Simulation summary

MgO, at 9 GPa / PW91 / computed smallest valence-to-conduction band gap at the same k-point 4.812 eV [experiment: MgO (Fm-3m) at ambient pressure: band gap 7.7 eV (direct, optical)]
BN [No. 187], -3% isotropic strain within the (0001) plane / HSE06@PBE / computed smallest valence-to-conduction band gap at the same k-point 6.093 eV [experiment: BN (hexagonal (layered), P63/mmc): smallest direct gap 6.42 eV (film, 300 K, photocurrent excitation spectroscopy)]
C [Fd-3m], +0.8% uniaxial strain along [001] / GW (G0W0@PBE) / computed smallest valence-to-conduction band gap at the same k-point 7.281 eV [experiment: unstrained C (Fd-3m): smallest direct gap 7.3 eV (ultraviolet reflectance with Kramers-Kronig analysis)]
Zr2N2S [P-3m1] / DFT-r2SCAN / computed smallest valence-to-conduction band gap at the same k-point 1.961 eV
HfSiC₂ [No. 156] / LDA (VWN) / computed smallest valence-to-conduction band gap at the same k-point 1.268 eV
CaCN₂ [No. 166], +4.5% [0001] uniaxial strain, lateral dimensions fixed / HSE06@PBE / computed smallest valence-to-conduction band gap at the same k-point 5.468 eV
antifluorite Li2Te [Fm-3m] / DFT-PBE / computed smallest valence-to-conduction band gap at the same k-point 3.135 eV
zinc-blende SiC, [110] axis strained uniaxially by -0.8% / GFN1-xTB (tight binding) / computed smallest valence-to-conduction band gap at the same k-point 3.792 eV [experiment: unstrained SiC (cubic, F-43m): smallest direct gap 6.0 eV (300 K)]
AlN / DFT-HSE06 / computed smallest valence-to-conduction band gap at the same k-point 5.541 eV [experiment: band gap 6.0 eV (hexagonal)]
zinc-blende CdS [No. 216], at 1 GPa / WC / computed smallest valence-to-conduction band gap at the same k-point 1.017 eV [experiment: CdS (β, zincblende, F-43m) at ambient pressure: band gap 2.5 eV]
antifluorite Be₂C / DFT-r2SCAN / computed smallest valence-to-conduction band gap at the same k-point 4.571 eV
Rb₂NiF₆ [No. 225] / HSEsol / computed smallest valence-to-conduction band gap at the same k-point 4.404 eV
InAlPAs [P3m1], +0.75% biaxial strain in the (0001) plane / AM05 / computed smallest valence-to-conduction band gap at the same k-point 1.176 eV
α-LiMgP / GW (G0W0@PBE) / computed smallest valence-to-conduction band gap at the same k-point 3.468 eV
CaMg2As2 [P-3m1], -0.75% biaxial strain in the (0001) plane / DFT (LDA) / computed smallest valence-to-conduction band gap at the same k-point 1.543 eV
ZrSiC₂ [No. 160], [0001] axis strained uniaxially by +0.75% / GW (G0W0@PBEsol) / computed smallest valence-to-conduction band gap at the same k-point 1.401 eV
RbO3Cl [R3m] / PBE+D3 / computed smallest valence-to-conduction band gap at the same k-point 4.684 eV
ordered Sn₀.₅Ge₀.₅S₀.₅Se₀.₅ [No. 160], +1.5% isotropic strain within the (0001) plane / optB88-vdW / computed smallest valence-to-conduction band gap at the same k-point 0.420 eV
AlSb, [110] axis strained uniaxially by +3% / DFT-HSE06 / computed smallest valence-to-conduction band gap at the same k-point 2.107 eV [experiment: unstrained AlSb (zincblende, F-43m): smallest direct gap 2.3 eV (0 K, at zone centre)]
GaAs, at 6 GPa / GW (G0W0@PBEsol) / computed smallest valence-to-conduction band gap at the same k-point 1.977 eV [experiment: GaAs (sphalerite, F-43m) at ambient pressure: band gap 1.42 eV (298 K)]
BaS₃ [No. 113], -1% isotropic strain within the (110) plane / HSE06@PBE / computed smallest valence-to-conduction band gap at the same k-point 2.357 eV [experiment: BaS3 (P-421m): optical gap 2.6 eV (give or take 0.1, at room temperature, from a Tauc plot of transmittance, on a polycrystalline film)]
YAlN₂ [No. 156] / DFT-r2SCAN / computed smallest valence-to-conduction band gap at the same k-point 2.843 eV
ScGaN2 [R-3m] / GW (G0W0@PBE) / computed smallest valence-to-conduction band gap at the same k-point 4.021 eV
TlYSe2 [I4/mcm] / vdW-DF2 / computed smallest valence-to-conduction band gap at the same k-point 1.680 eV